Calculated properties

Ti3Si (space group I4/mmm), on the lattice of Ti3Ge by r2SCAN => lowest q = 0 optical phonon frequency ν_opt (minus sign if imaginary) 178.2 cm⁻¹, e-ph resistivity at 300 K (I ∥ ab) 42.77 uOhm cm, phonon contribution to the c-axis resistivity at 300 K 63.33 uOhm cm, electron-phonon interaction constant lambda 0.516, electron mean free path at 300 K 3.052 nm
orthorhombic-I HfO₂ (space group Pbca, orthorhombic) by r2SCAN => lowest q = 0 optical phonon frequency ν_opt (minus sign if imaginary) 82.90 cm⁻¹, mean clamped-ion dielectric constant 4.733, direction-averaged n(0) 2.176 [measured: HfO2 (phase not stated): electronic permittivity = 4 (refractive index squared), refractive index = 1.95 (infrared)]
Sn₅Ge₄Pb₃ (space group Cm, monoclinic) by PBEsol => lowest q = 0 optical phonon frequency ν_opt (minus sign if imaginary) 12.27 cm⁻¹
2H-InAs by r2SCAN => lowest q = 0 optical phonon frequency ν_opt (minus sign if imaginary) 41.89 cm⁻¹, average lattice thermal conductivity at 300 K 25.57 W/(m K), lattice thermal conductivity κ⊥ (normal to c) at 300 K 25.00 W/(m K), κph ∥ c at 300 K 26.71 W/(m K), average κL at 300 K (isotopically pure) 25.62 W/(m K) [measured: InAs (P63mc): thermal conductivity = 14 W/(m K) (nanostructure, 70 nm, along c, 295 K, 3-omega on suspended single nanowires)]